Cr2OTeCl2 (space group Pmm2) by LDA+U -> density of states within about 0.2 eV of the Fermi level 0.341 states/eV per atom, spin polarisation near the Fermi level 86.80 %, largest spin moment on one atom 3.572 μB
B2 ZnPd by DFT (PBE) -> formation energy -0.54 eV per atom
LiPSe2 (space group Cc) by WC -> volume 20.5 Å³ per atom
MgI2O6 (space group P3), +1.6% biaxial strain in the (0001) plane by PBE+D3(BJ) -> energy relative to the unstrained cell 2.352 meV/atom, mean in-plane stress, positive in tension 1.798 GPa
LiInAsCl (space group P-6m2), on the lattice of LiInPCl by r2SCAN meta-GGA -> density of states within about 0.2 eV of the Fermi level 0.703 states/eV per atom, mean Fermi velocity 2.493 10⁵ m/s
MgZn4O5 (space group R3m), at 10 GPa by DFT (PBE) -> mean electron effective mass 0.18 electron masses
EuZrGeO5 (space group P-1) by PBE+U -> largest spin moment on one atom 6.730 μB
Ta2O5 (space group Pmmn), -1.5% uniaxial strain along [001] by PET-OMAD-S (machine-learned potential) (remark: doubtful) -> energy relative to the unstrained cell 7.042 meV/atom, uniaxial stress, positive in tension -11.09 GPa
Ba2BiTaO6 (space group Pmm2), on the lattice of Pb2BiTaO6 by PBE0@PBE -> computed smallest direct gap 4.004 eV [observed: Ba2BiTaO6 (R-3): band gap = 3.2 eV (film, 40 nm, optical absorption)]
In3NPAs (space group P3m1), +4.5% biaxial strain in the (0001) plane by DFT (PBE) -> strain normal to the (0001) plane -2.656 %
Ga3AlO6 (space group Cm), +0.5% biaxial strain in the (100) plane by GFN1-xTB (tight binding) -> volume 11.1 Å³ per atom
As2STe2, free-standing 2D crystal by PBE+D3 (remark: doubtful) -> electron affinity 5.15 eV
MgSnO2 (space group P4mm), at 4 GPa by PBEsol+D3 -> mean electron effective mass 0.42 electron masses
PdPtS2 (space group P-3m1) by revPBE -> formation energy -0.02 eV per atom
Ni4SiGe3 (space group Pm), +2% biaxial strain in the (001) plane by r2SCAN meta-GGA -> longest distance from Ni to its first shell of neighbours 2.876 Å, strain normal to the (001) plane -2.127 %
SnGeRhVTe6, free-standing 2D crystal, +4.8% biaxial strain in its plane by DFT (PBE) -> mean distance to the nearest neighbour 2.703 Å, height between the outermost atoms 3.177 Å, shortest distance from Te to its first shell of neighbours 2.697 Å, longest distance from Te to its first shell of neighbours 2.888 Å
SnGeO4 (space group Cmmm) by DFT (PBE) -> volume 11.3 Å³ per atom
cubic perovskite BaTiO3, -0.8% biaxial strain in the (001) plane by revPBE -> energy relative to the unstrained cell 1.442 meV/atom, mean in-plane stress, positive in tension -2.308 GPa
YCd3 (space group Fm-3m) by r2SCAN meta-GGA -> elastic constant C44 38.45 GPa, Poisson's ratio (Hill average) 0.328, longitudinal speed of sound in a polycrystal 3.557 km/s, transverse speed of sound in a polycrystal 1.799 km/s, elastic Debye temperature 212.2 K
Ga5AlAs6 (space group Cm) by PET-OMAD-S (machine-learned potential) -> formation energy -0.33 eV per atom
SiO2 (space group C2), -2% biaxial strain in the (001) plane by non-SCC DFTB (tight binding) -> volume 15.7 Å³ per atom [observed: unstrained SiO2 (P3221): volume = 12.56 Å³/atom (diffraction)]
MgCo6Ge3Si3 (space group P-6m2), -2.4% biaxial strain in the (0001) plane by DFT (PBE) -> density of states within about 0.4 eV of the Fermi level 0.550 states/eV per atom, mean in-plane stress, positive in tension -9.617 GPa
WMoSeTe3 (space group P3m1) by rev-vdW-DF2 (remark: doubtful) -> mean electron effective mass 0.88 electron masses
AlGaP2 (space group Pmmn) by DFT (PBEsol) (remark: doubtful) -> density of states within about 0.2 eV of the Fermi level 0.447 states/eV per atom
Al8As7P (space group Pmm2) by DFT (PBEsol) -> static dielectric constant 11.5
Cr6Cu2CN (space group Fm-3m), +3.6% biaxial strain in the (111) plane, other dimensions held by DFT (PBEsol) -> density of states within about 0.2 eV of the Fermi level 1.446 states/eV per atom, energy relative to the unstrained cell 44.48 meV/atom, mean in-plane stress, positive in tension 17.10 GPa
SnZnO2 (space group P3m1) by DFT (PBEsol) (remark: doubtful) -> lattice constant c 6.439 Å
Y3In5N8 (space group Cmm2), +2.4% biaxial strain in the (001) plane, other dimensions held by HSE06@PBE -> computed band gap 1.64 eV
Al13Os4 (space group C2/m), +0.75% uniaxial strain along [100] by PET-OMat-S (machine-learned potential) -> energy relative to the unstrained cell 0.521 meV/atom, uniaxial stress, positive in tension 1.413 GPa
PdAu3 (space group P-6m2) by DFT-LDA -> elastic Debye temperature 191.7 K
Sr3HfZr2O9 (space group P4/mmm), -1% uniaxial strain along [001] by rev-vdW-DF2 -> computed band gap 3.35 eV
Ga4Se3Te3 (space group Pm) by DFT (PBEsol) -> formation energy -0.33 eV per atom